* hexagonal Gd2O3 (P-3m1), -3.6% biaxial strain in the (10-10) plane: DFT-r2SCAN magnetization M 2.8 μ_B/atom
* TiW$_2$Mo$_2$C$_5$ (P3m1): SCAN magnetization M 0.1 μ_B/atom
* PtNi$_3$O$_6$ (R3), +1% biaxial strain in the (0001) plane: r2SCAN+rVV10 magnetization M 0.0 μ_B/atom
* VGeO4 (I-4), -2% uniaxial strain along [001]: DFT-HSE06 magnetization M 0.2 μ_B/atom
* La$_6$IrO$_{12}$ (R$\bar{3}$), +2.4% uniaxial strain along [0001]: vdW-DF-cx magnetization M 0.2 μ_B/atom
* tetragonal Eu1 I1 O4 Sb2 (No. 123): LDA+U magnetization M 0.7 μ_B/atom
* Ba2FeO2F2 (I4/mmm): DFT-r2SCAN magnetization M 0.6 μ_B/atom
* V$_3$Al (Pm$\bar{3}$n), -0.75% uniaxial strain along [110]: DFT (LDA) magnetization M 0.0 μ_B/atom
* sodium cobalt oxide (NaCoO$_2$) (P4/nmm): r2SCAN+SOC (remark: not the ground state) magnetization M 1.0 μ_B/atom
* TiFeCoSi (F$\bar{4}$3m): DFT-PBEsol magnetization M 0.2 μ_B/atom; vs observed: saturation moment per atom = 0.3108 μB (magnetometry)
* V3S2Se4 (P-3m1): TM magnetization M 0.3 μ_B/atom
* BaNi$_2$Pb$_2$O$_7$ (I4/mmm): PBEsol+SOC (remark: not the ground state) magnetization M 0.3 μ_B/atom
* VPt$_2$S$_6$ (C2/m): rVV10 magnetization M 0.1 μ_B/atom
* MnGa2O4 (I-4): DFT (LDA) magnetization M 0.7 μ_B/atom
* LiCo$_2$GaSe$_4$ (I$\bar{4}$2m): mBJ magnetization M 0.0 μ_B/atom
* AgMn$_2$InTe$_4$ (I$\bar{4}$2m), +1.5% biaxial strain in the (001) plane, other dimensions held: DFT-PBEsol magnetization M 0.0 μ_B/atom
* MnPtNi$_2$ (P4/mmm): DFT-PBEsol magnetization M 1.2 μ_B/atom
* RhPdAg$_4$ (Pmmm): N12 magnetization M 0.1 μ_B/atom
* D019 WCo$_3$ (P6$_3$/mmc), +3% biaxial strain in the (10-10) plane, other dimensions held: DFT-r2SCAN magnetization M 0.5 μ_B/atom
* Sc3CoIn2 (P4/mmm): DFT-HSE06 magnetization M 0.1 μ_B/atom
* W$_3$Fe (Cmmm): DFT-PBEsol magnetization M 0.5 μ_B/atom
* NiRh2 (Immm), on the lattice of IrRh2: DFT (LDA) magnetization M 0.0 μ_B/atom
* MnMg3Se4 (P-42m): r2SCAN+rVV10 magnetization M 0.0 μ_B/atom
* MnNiPdO6 (P312): rVV10 magnetization M 0.3 μ_B/atom
* 2H-vanadium diselenide (P6$_3$/mmc): r2SCAN+rVV10 magnetization M 0.3 μ_B/atom
* LiOsF$_6$ (R$\bar{3}$): LAK magnetization M 0.4 μ_B/atom
* Sc3MnIn2 (P4/mmm): DFT-HSE06 (remark: doubtful: the run may have ended in a false, metastable or unconverged electronic or spin state) magnetization M 0.6 μ_B/atom
* rutile vanadium dioxide: v2-sregTM magnetization M 0.3 μ_B/atom
* MnPd$_2$Pb (Fm$\bar{3}$m): optPBE-vdW magnetization M 1.1 μ_B/atom
* NdHI2 (P63/mmc): rVV10+SOC magnetization M 0.7 μ_B/atom
* Ir2AsPO8 (Imm2): rMS-RPBEl magnetization M 0.0 μ_B/atom
* MnZnP$_2$O$_7$ (C2): HISS magnetization M 0.5 μ_B/atom